Calculated properties

TaNb5Mo6Al4 in No. 5 ((001) biaxial strain, ε = +1.2%) was studied in r²SCAN, where its calculated VBM–CBM gap equals 0.00 eV. SrSnO3 in No. 127 ((001) biaxial strain, ε = -0.8%) was studied in MACE-MPA-0 (machine-learned potential), where its ΔE vs. the undeformed cell equals 1.390 meV atom⁻¹ and its average in-plane stress (tensile positive) equals -2.058 GPa. Within PET-OMAD-S (machine-learned potential), Cd3S2Se in P3m1 (-3% biaxial strain in the (10-10) plane) is found to have a ΔE vs. the undeformed cell of 10.81 meV atom⁻¹ and an average in-plane stress (tensile positive) of -2.226 GPa. Within TASK, wurtzite InP in No. 186 is found to have a reciprocal of the direction-averaged inverse hole effective mass of 0.277 m₀. In the lab, InP (P63mc) shows a hole mass of 0.81 m_e (nanostructure, along c, magneto-photoluminescence up to 29 T). ScInN2 in No. 166 (uniaxial strain ∥ [0001]: -1.5%) was studied in optB88-vdW, where its ΔE vs. the undeformed cell equals 2.636 meV atom⁻¹ and its tension-positive uniaxial stress equals -4.544 GPa. RhCuAl2 in P4/mmm was studied in MACE-MPA-0 (machine-learned potential), where its formation energy per atom equals -0.66 eV atom⁻¹. Within r²SCAN, Co3Ir in Pmm2 is found to have a near-Fermi-level density of states (DOS, window half-width ≈ 0.2 eV) of 0.844 states/eV per atom, a mean Fermi speed of 3.418 10⁵ m/s, a spin polarisation near the Fermi level of -38.20 % and a highest spin magnetic moment among all atomic sites of 1.935 Bohr magnetons. Within SevenNet-l3i5 (machine-learned potential), Pb2HfTiO6 in No. 99 is found to have a V/N of 13.9 Å³/atom. Within SevenNet-l3i5 (machine-learned potential), IrCo4Al7 in No. 47 is found to have a formation energy per atom of -0.42 eV atom⁻¹. TiNi15Al4 in No. 123 ((110) biaxial strain, ε = +1.5%) was studied in LDA (remark: doubtful), where its near-Fermi-level density of states (DOS, window half-width ≈ 0.4 eV) equals 0.815 states/eV per atom. K2SeBr6 in No. 225 (uniaxial strain ∥ [111]: +1%) was studied in PBE, where its V/N equals 33.9 Å³/atom. Experimentally, unstrained K2SeBr6 (Fm-3m) has a volume of 30.91 Å³/atom (diffraction). NiZnSn2 in No. 164 was studied in PET-OMat-S (machine-learned potential), where its V/N equals 19.7 Å³/atom. Within PBE, ZrTiN2 in No. 123 (uniaxial strain ∥ [001]: +0.5%) is found to have a near-Fermi-level density of states (DOS, window half-width ≈ 0.2 eV) of 0.433 states/eV per atom, a ΔE vs. the undeformed cell of 0.336 meV atom⁻¹ and a tension-positive uniaxial stress of 2.261 GPa. Within PBEsol, Mg4Zn4S5Se3 in No. 160 (-3% biaxial strain parallel to (0001), zero out-of-plane strain) is found to have a CBM effective mass of 0.19 m₀. PbSiAs2 in No. 160 was studied in revTPSS, where its near-Fermi-level density of states (DOS, window half-width ≈ 0.2 eV) equals 0.448 states/eV per atom and its mean Fermi speed equals 6.856 10⁵ m/s. YScInN3 in P3m1 was studied in PBEsol, where its single-crystal elastic constant C33 equals 343.7 GPa, its single-crystal elastic constant C44 equals 88.84 GPa, its polycrystalline Poisson's ratio ν (Hill average) equals 0.260, its polycrystalline longitudinal elastic wave velocity vl equals 7.153 km/s, its polycrystalline shear wave velocity equals 4.071 km/s and its Debye temperature from elastic constants equals 578.3 K.